SrIrNiBiSb (P4/nmm)
functional: PET-OMat-S (machine-learned potential)
G_H: 30.03 GPa
isotropic Young's modulus in the Voigt–Reuss–Hill (VRH) scheme: 80.04 GPa
C11: 117.9 GPa
C12: 50.67 GPa
C13: 64.42 GPa
C33: 125.8 GPa

Sn2Ge2SeTe3 (Cmmm)
functional: PET-OMAD-S (machine-learned potential)
G_H: 26.21 GPa
isotropic Young's modulus in the Voigt–Reuss–Hill (VRH) scheme: 67.10 GPa
polycrystalline Poisson's ratio ν (Hill average): 0.280
longitudinal sound velocity v_l (polycrystalline): 3.651 km/s
speed of sound (shear waves, polycrystal): 2.018 km/s
elastic Debye temperature θ_D: 222.5 K

PbNbS3 (Pm-3m)
functional: PET-MAD-S 1.6 (machine-learned potential)
G_H: 24.49 GPa
isotropic Young's modulus in the Voigt–Reuss–Hill (VRH) scheme: 67.73 GPa
C11: 149.1 GPa
C12: 69.73 GPa
C44: 17.55 GPa
polycrystalline Poisson's ratio ν (Hill average): 0.383

Sr2LaInTe4 (P2/m)
functional: PET-OMat-S (machine-learned potential)
G_H: 17.64 GPa
isotropic Young's modulus in the Voigt–Reuss–Hill (VRH) scheme: 44.58 GPa
polycrystalline Poisson's ratio ν (Hill average): 0.263
longitudinal sound velocity v_l (polycrystalline): 3.248 km/s
speed of sound (shear waves, polycrystal): 1.841 km/s
elastic Debye temperature θ_D: 182.2 K

Cu2InGaSe2Te2 (C2)
functional: SevenNet-l3i5 (machine-learned potential)
G_H: 19.53 GPa
isotropic Young's modulus in the Voigt–Reuss–Hill (VRH) scheme: 52.07 GPa
polycrystalline Poisson's ratio ν (Hill average): 0.333
longitudinal sound velocity v_l (polycrystalline): 3.719 km/s
speed of sound (shear waves, polycrystal): 1.862 km/s
elastic Debye temperature θ_D: 208.1 K

VCu3 (Pm-3m)
functional: HSE06 hybrid DFT
remark: doubtful
G_H: 42.65 GPa
isotropic Young's modulus in the Voigt–Reuss–Hill (VRH) scheme: 113.5 GPa
polycrystalline Poisson's ratio ν (Hill average): 0.331
longitudinal sound velocity v_l (polycrystalline): 4.729 km/s
speed of sound (shear waves, polycrystal): 2.377 km/s
elastic Debye temperature θ_D: 335.1 K

CdZn3S2Te2 (R3m)
functional: SevenNet-0 (machine-learned potential)
G_H: 9.02 GPa
isotropic Young's modulus in the Voigt–Reuss–Hill (VRH) scheme: 25.37 GPa
C11: 58.13 GPa
C12: 35.09 GPa
C13: 33.50 GPa
C33: 89.00 GPa

chromium dichloride (Cmc21)
functional: HSE06+D3
remark: not the ground state
G_H: 9.21 GPa
isotropic Young's modulus in the Voigt–Reuss–Hill (VRH) scheme: 23.41 GPa
polycrystalline Poisson's ratio ν (Hill average): 0.271

Ru2NiPtSi2 (P4/mmm)
functional: SevenNet-l3i5 (machine-learned potential)
G_H: 52.71 GPa
isotropic Young's modulus in the Voigt–Reuss–Hill (VRH) scheme: 147.9 GPa
C11: 305.6 GPa
C12: 225.6 GPa
C13: 224.7 GPa
C33: 340.8 GPa

α-quartz GeO2 (P3121)
functional: DFT (PBEsol)
G_H: 24.26 GPa
isotropic Young's modulus in the Voigt–Reuss–Hill (VRH) scheme: 59.91 GPa
C11: 55.71 GPa
C12: 22.03 GPa
C13: 23.28 GPa
experimental value: C11 68.1 GPa (single crystal, Brillouin scattering), C12 22 GPa (single crystal, Brillouin scattering), C13 32 GPa (single crystal, Brillouin scattering); GeO2 (amorphous): Young's modulus 43 GPa; GeO2 (amorphous, vitreous): shear modulus 18.9 GPa (77 K)

Mn3FeV2Al2 (Fmmm)
functional: MACE-MPA-0 (machine-learned potential)
G_H: 104.5 GPa
isotropic Young's modulus in the Voigt–Reuss–Hill (VRH) scheme: 262.1 GPa
polycrystalline Poisson's ratio ν (Hill average): 0.255
longitudinal sound velocity v_l (polycrystalline): 7.043 km/s
speed of sound (shear waves, polycrystal): 4.040 km/s
elastic Debye temperature θ_D: 580.2 K

Hf2MoSi2 (C2/m)
functional: PET-OMat-S (machine-learned potential)
G_H: 79.50 GPa
isotropic Young's modulus in the Voigt–Reuss–Hill (VRH) scheme: 204.9 GPa
polycrystalline Poisson's ratio ν (Hill average): 0.289
longitudinal sound velocity v_l (polycrystalline): 5.210 km/s
speed of sound (shear waves, polycrystal): 2.838 km/s
elastic Debye temperature θ_D: 365.6 K